DFT results

According to HSE06, RbGd2CuS4 (Cmcm, no. 63) has a calculated widest gap near the Fermi level of 1.797 eV, a calculated gap between filled and empty levels of 1.797 eV and a largest spin moment on one atom of 7.011 μB.
According to r2SCAN, the point defect In_Se^{0} (site 2 of 3) in a sheet of In8Te2Se3S3 (supercell size: 32 atoms) has a calculated widest gap near the Fermi level of 0.355 eV and a calculated gap between filled and empty levels of 0.000 eV.
According to HSE06, the point defect I_Te (site 1 of 5) in Mg2Cd4SeTe5 (P3m1, no. 156) (1 out of 15) has a calculated widest gap near the Fermi level of 1.153 eV and a calculated gap between filled and empty levels of 0.000 eV.
According to PBEsol, Pd substituting for Fe in LiLa2FeO6 (R-3) (1 in 4) (remark: not the ground state) has a calculated widest gap near the Fermi level of 0.704 eV and a calculated gap between filled and empty levels of 0.000 eV.
According to HSE06, Br substituting for S in Cd2HgSTe2 (I-4m2) (1 in 5) has a calculated widest gap near the Fermi level of 0.732 eV and a calculated gap between filled and empty levels of 0.000 eV.
At the r2SCAN50 level, rutile TiO2 (P42/mnm) shows a calculated widest gap near the Fermi level of 6.970 eV and a calculated gap between filled and empty levels of 6.970 eV. In the lab, TiO2 (P42/mnm) shows a band gap of 3.05 eV (rutile, approximate).
According to PBEsol, sodium hexafluoroferrate(III) (Na3FeF6) (P2_1/c, no. 14) has a calculated widest gap near the Fermi level of 1.541 eV and a calculated gap between filled and empty levels of 1.541 eV.
According to r2SCAN, the point defect Pt_Ca in rock salt calcia (1 out of 16) has a calculated widest gap near the Fermi level of 1.441 eV and a calculated gap between filled and empty levels of 1.441 eV. In experiments on undoped CaO (NaCl type, Fm-3m), the band gap is 7.0 eV (approximate value).
According to HSE06, MgZn2S3 (P31m, no. 157) has a calculated widest gap near the Fermi level of 3.659 eV and a calculated gap between filled and empty levels of 3.659 eV.
According to HSE06+D3(BJ), a neutral S-on-Se antisite (site 1 of 3) in Ga8Se3S5 (P1) (32-atom cell) has a calculated widest gap near the Fermi level of 2.167 eV and a calculated gap between filled and empty levels of 2.167 eV.
At the PBEsol level, the point defect Vac_O^{0} (site 2 of 2) in Ca5VO6 (C2/m, no. 12) (supercell size: 36 atoms) (remark: not the ground state) shows a calculated widest gap near the Fermi level of 0.331 eV and a calculated gap between filled and empty levels of 0.331 eV.
At the DD-RSH-CAM level, CsTaI6 (C2/c, no. 15) shows a calculated widest gap near the Fermi level of 2.152 eV and a calculated gap between filled and empty levels of 2.152 eV.
At the B3PW91 level, In2GaP2As (Cm, no. 8) shows a calculated widest gap near the Fermi level of 1.578 eV and a calculated gap between filled and empty levels of 1.578 eV.
According to MS1, the point defect Mn_Cu in Mg2CuInS4 (I-42m, no. 121) (1 out of 4) (remark: doubtful: the moment doesn't fit the electron count, so bands are partly filled on this k-mesh) has a calculated widest gap near the Fermi level of 1.183 eV and a calculated gap between filled and empty levels of 0.000 eV.
According to PBEsol0, the point defect Au_Mo (6-fold site) in β′-molybdic oxide (1 out of 8) has a calculated widest gap near the Fermi level of 2.653 eV, a calculated gap between filled and empty levels of 2.653 eV, a net spin moment of the cell of 1 μB and a largest spin moment on one atom of 0.852 μB. Measurements on undoped MoO3 (orthorhombic alpha-MoO3, Pnma) find a band gap of 3.2 eV.
According to HSE06, magnesium fluorotitanate (MgTiF6) (Fm-3m, no. 225) has a calculated widest gap near the Fermi level of 6.862 eV and a calculated gap between filled and empty levels of 6.862 eV.